Simulation summary

Task: estimate the HSE result for Ga2 Mg6 Zn1 (P-62m, No. 189).
Answer: lowest optical phonon frequency at Γ (imaginary shown as negative) 61.94 cm^-1

Task: estimate the GAM result for TiGaBr6 (R-3).
Answer: D(E) averaged from about 0.2 eV below to about 0.2 eV above EF 0.359 states/eV per atom

Task: estimate the r²SCAN result for Fe2 Mn1 Rh6 Ti3 (C2/m, No. 12) (remark: not the ground state).
Answer: D(E) averaged from about 0.4 eV below to about 0.4 eV above EF 0.570 states/eV per atom, spin polarization around the Fermi energy -58.04 % and maximum atom-resolved spin moment 3.988 μB

Q: What does DFT-LDA give for Ta2RuCo (P4/mmm) (remark: doubtful: it includes the strain energy of another functional's geometry)?
A: The formation energy from the elements is -0.2 eV/atom.

Q: What does GGA-PBEsol give for Co2 Hf1 Mo1 Si4 (Pmmm, No. 47)?
A: The Debye temperature (elastic) is 353.1 K.

Task: estimate the SevenNet-l3i5 (machine-learned potential) result for Ca3 O3 Se4 Ta2 (P63, No. 173) (using the Ca3Ta2O3S4 cell parameters).
Answer: GH 23.23 GPa, modulus of elasticity (Hill average) 63.11 GPa, stiffness matrix element C11 94.14 GPa, stiffness matrix element C12 60.96 GPa, stiffness matrix element C13 59.90 GPa and stiffness matrix element C33 123.8 GPa

Q: What does r2SCAN+rVV10 give for Al2 Co1 Cu3 Hf2 (P3m1, No. 156) (ε_[11-20] = -0.8%, uniaxial)?
A: The D(E) averaged from about 0.2 eV below to about 0.2 eV above EF is 0.478 states/eV per atom, the strain energy per atom is 0.636 meV/atom and the tension-positive uniaxial stress is -1.759 GPa.

Q: What does HSE give for Mg3Y3PtCu2 (P-62m) (remark: doubtful: it includes the strain energy of another functional's geometry)?
A: The formation energy from the elements is -0.5 eV/atom.

Q: What does r²SCAN give for ordered NbTiRuAl0.75Ga0.25 (P-43m, No. 215)?
A: The volumetric mass density is 7.444 g/cm^3, the average nearest-neighbor distance is 2.711 angstrom, the unit cell dimension a is 6.295 angstrom and the mean distance d_avg of the 8 nearest atoms from the Ti site is 2.726 angstrom.

Q: What does GGA-PBEsol give for Ge1 S4 Sc2 (Fd-3m, No. 227)?
A: The stiffness matrix element C44 is 11.44 GPa, the νH is 0.408, the longitudinal sound speed in the polycrystalline material is 4.948 km/s, the transverse sound velocity vt of the polycrystalline aggregate is 1.953 km/s and the Debye temperature (elastic) is 236.1 K.

Q: What does HSE give for Hf1 Nb1 Se6 Sr2 (P4/mmm, No. 123) (remark: doubtful: it includes the strain energy of another functional's geometry)?
A: The formation energy from the elements is -1.4 eV/atom.

Q: What does PET-OMat-S (machine-learned potential) give for Au1 Li2 (Immm, No. 71)?
A: The formation energy from the elements is -0.5 eV/atom.

Q: What does GGA-PBEsol give for Ag2 Ba1 S2 Se1 Sn1 Te1 (P1, No. 1)?
A: The unit cell dimension a is 6.448 angstrom, the lattice parameter b is 6.553 angstrom, the lattice parameter c is 6.632 angstrom, the volumetric mass density is 5.706 g/cm^3 and the average nearest-neighbor distance is 2.589 angstrom.

Q: What does GGA-PBEsol give for C1 Ge4 Si4 Sn1 (Cm, No. 8) (biaxially strained by +1.5% in the (100) plane)?
A: The strain energy per atom is 4.813 meV/atom and the average in-plane normal stress (+ tensile, − compressive) is 2.564 GPa.

Q: What does GGA-PBEsol give for ordered CdSnAs0.5Sb1.5 (C2, No. 5)?
A: The formation energy from the elements is 0.0 eV/atom.

Task: estimate the r2SCAN+rVV10 result for 1T-vanadium diselenide (0.5 GPa).
Answer: D(E) averaged from about 0.2 eV below to about 0.2 eV above EF 0.519 states/eV per atom, ⟨vF⟩ 1.747 10⁵ m/s, spin polarization around the Fermi energy 83.82 % and maximum atom-resolved spin moment 1.319 μB

Q: What does r2SCAN+SOC give for Cu1 Se6 Y3 (P-1, No. 2) (ε_[001] = +3%, uniaxial)?
A: The volume is 26 Å^3/atom.

Q: What does PBE0-1/3+SOC give for Cd2Hg2STe3 (P3m1) (+1% biaxial strain in the (0001) plane)?
A: The volume is 33 Å^3/atom.

Task: estimate the MACE-MPA-0 (machine-learned potential) result for Al1 Fe1 Hf1 Rh1 (F-43m, No. 216).
Answer: formation energy from the elements -0.7 eV/atom

Task: estimate the PET-OMAD-S (machine-learned potential) result for K1 Sb1 Se1 Te1 (R3m, No. 160).
Answer: volume 32 Å^3/atom

Q: What does optB86b-vdW give for Cu4 Rh1 Ta1 (F-43m, No. 216)?
A: The formation energy from the elements is -0.1 eV/atom.

Q: What does DFT-LDA give for LiAlSe2 (lithium aluminum selenide) (I-42d, No. 122) (ε_[100] = -1.6%, uniaxial)?
A: The theoretical minimum direct energy gap is 2.829 eV.
In experiments on unstrained LiAlSe2 (Pna21), the band gap is 3.6 eV (powder, optical band gap).

Q: What does rev-vdW-DF2 give for Mg2Al2Se3Te2 (P-3m1)?
A: The theoretical minimum direct energy gap is 2.051 eV.

Q: What does MACE-MPA-0 (machine-learned potential) give for Ga1 Ni5 P1 (P4/mmm, No. 123) (using the Pd5GaP cell parameters)?
A: The GH is 21.28 GPa, the modulus of elasticity (Hill average) is 46.66 GPa, the stiffness matrix element C11 is 64.49 GPa, the stiffness matrix element C12 is 17.75 GPa, the stiffness matrix element C13 is 5.99 GPa and the stiffness matrix element C33 is 18.96 GPa.

Task: estimate the WC result for Pb1 S8 Sr1 W2 (I-4, No. 82) (remark: doubtful: it includes the strain energy of another functional's geometry).
Answer: formation energy from the elements -0.8 eV/atom

Q: What does PET-OMat-S (machine-learned potential) give for P1 Pd8 Zn2 (C2/m, No. 12)?
A: The bulk modulus K is 145 GPa.

Q: What does GGA-PBEsol give for Cd4 Co1 (Ibam, No. 72)?
A: The volume is 19 Å^3/atom.

Q: What does HSE give for Be2 Cd2 S1 Se4 Zn1 (Cm, No. 8) (P1 configuration, 50% heteroatomic pairs)?
A: The formation energy from the elements is -0.8 eV/atom.

Q: What does CHGNet 0.3.0 (machine-learned potential) give for Zr5WZn2 (I4/mmm) (-1% biaxial strain in the (110) plane)?
A: The volume is 20 Å^3/atom.

Q: What does DFT-LDA give for C14H8S2 (P21/c, No. 14) (using the C14H8Se2 cell parameters) (remark: doubtful)?
A: The CBM effective mass is 2.79 mₑ.

Q: What does HSE give for NbAg5 (P4/mmm) (on the lattice of ZrAg5)?
A: The theoretical Eg is 0.0 eV.

Q: What does DFT-LDA give for Ni1 Sc5 (C2/m, No. 12) (8 GPa)?
A: The D(E) averaged from about 0.2 eV below to about 0.2 eV above EF is 1.220 states/eV per atom.